1. tetragonal LaYAl₂O₆ in #123, +0.8% [001] uniaxial strain: SevenNet-l3i5 (machine-learned potential) V/N 11 Å^3/atom
2. 1T-TiTe₂ in #164, under 4 GPa: optB88-vdW V/N 26 Å^3/atom [experiment: TiTe2 (P-3m1) at ambient pressure: volume 26.76 Å³/atom (diffraction)]